DFT results

Al1 K1 O2 in #61
functional: DD-r2SCANH
calculated direct band gap: 8.199 eV

Nb2 O9 Pb3 Ti1 in #164
functional: MACE-MPA-0 (machine-learned potential)
cell volume per atom: 13.5 Å³/atom

Au1 Bi1 Zn1 in #63
functional: rev-vdW-DF2
density of states within about 0.2 eV of the Fermi energy: 0.356 states/eV per atom

Zr8Cu2AsP in P4/m
functional: DFT (r2SCAN)
cell volume per atom: 19.2 Å³/atom

C2 Cr1 Sc1 in #129
functional: DFT (PBEsol)
enthalpy of formation: -0.29 eV atom⁻¹

Ni1 P2 Si1 in #115
functional: DFT (PBEsol)
elastic stiffness c13: 105.5 GPa
elastic stiffness c33: 199.4 GPa
elastic stiffness c44: 53.65 GPa
ν_VRH: 0.336
polycrystalline P-wave velocity: 6.856 km/s
isotropic aggregate V_S: 3.411 km/s

Cd3Hg2Se2Te3 in Cm
functional: Stillinger-Weber (force field)
G_H: 19.96 GPa
VRH Young's modulus: 52.34 GPa
elastic stiffness c11: 75.24 GPa
elastic stiffness c12: 33.06 GPa
elastic stiffness c13: 30.20 GPa
elastic stiffness c33: 78.19 GPa

Cr1 Mg1 O6 Pb1 Zn1 in #146
functional: PET-OMat-S (machine-learned potential)
remark: doubtful: this method may have relaxed the cell to another structure than the given one; without LO-TO splitting
highest Γ-point phonon frequency: 617 1/cm

Al1 O4 W1 in #65
functional: DFT (PBEsol)
density of states within about 0.4 eV of the Fermi energy: 0.201 states/eV per atom

Cu2 Si1 Te3 in #9
functional: r2SCANh
calculated direct band gap: 1.057 eV

Bi1 O4 Ta1 in #36
functional: hybrid DFT (HSE06)
calculated bandgap energy: 4.08 eV
measured: Bi1 O4 Ta1 (P-1): band gap 2.77 eV (powder, UV-visible diffuse reflectance)

Ge1 Hf3 O8 in #121
functional: MS-PBEl
enthalpy of formation: -3.02 eV atom⁻¹

La1 O3 Y1 in #187, +0.8% biaxial strain in the (0001) plane
functional: DFT (r2SCAN)
effective mass of electrons: 0.56 m_0

YPt2Al in P63/mmc
functional: DFT (r2SCAN)
elastic stiffness c33: 185.0 GPa
elastic stiffness c44: 57.80 GPa
ν_VRH: 0.338
polycrystalline P-wave velocity: 4.258 km/s
isotropic aggregate V_S: 2.104 km/s
θ_D from elastic constants: 265.3 K

Cs2InBiBr6 in Fm-3m
functional: PET-MAD-S 1.6+D3(BJ) (machine-learned potential)
cell volume per atom: 39.6 Å³/atom

C1 Se2 in #136, at 2 GPa
functional: r2SCAN+D3(BJ)
effective mass of electrons: 0.71 m_0

HgCd2SSe2 in Cm
functional: DFT (r2SCAN)
enthalpy of formation: -0.60 eV atom⁻¹

C8H6O4S2W in P-1, at 1 GPa
functional: r2SCAN+D3(BJ)
remark: doubtful: the cell isn't fully relaxed
cell volume per atom: 12.1 Å³/atom
measured: C8H6O4S2W (P-1) at ambient pressure: volume 13.60 Å³/atom (100 K, diffraction)

inverse Heusler Fe2CoGe, +2% uniaxial strain along [001], other dimensions held
functional: DFT (r2SCAN)
net magnetic moment μ: 1.49 μ_B/atom
measured: unstrained Fe2CoGe (F-43m): saturation moment per atom 1.25 μB (polycrystal, 5 K, SQUID magnetometry at 5 T)

Ga1 Ru2 V1 in #131
functional: DFT (PBEsol)
enthalpy of formation: -0.41 eV atom⁻¹

Pb2 Te3 in #15
functional: PET-OMAD-S (machine-learned potential)
remark: without LO-TO splitting
highest Γ-point phonon frequency: 147 1/cm

Co6 Cu5 Nb1 in #65, on the lattice of NbCo6Al5
functional: DFT (r2SCAN)
calculated bandgap energy: 0.00 eV

Ga5 Mn2 in #127, -1.5% biaxial strain in the (001) plane
functional: PET-OMat-S (machine-learned potential)
elastic strain energy: 5.708 meV per atom
mean biaxial stress (tension positive): -4.295 GPa

Ag1 Al3 Co1 Cu1 in #139
functional: DFT (PBEsol)
remark: without LO-TO splitting
highest Γ-point phonon frequency: 348 1/cm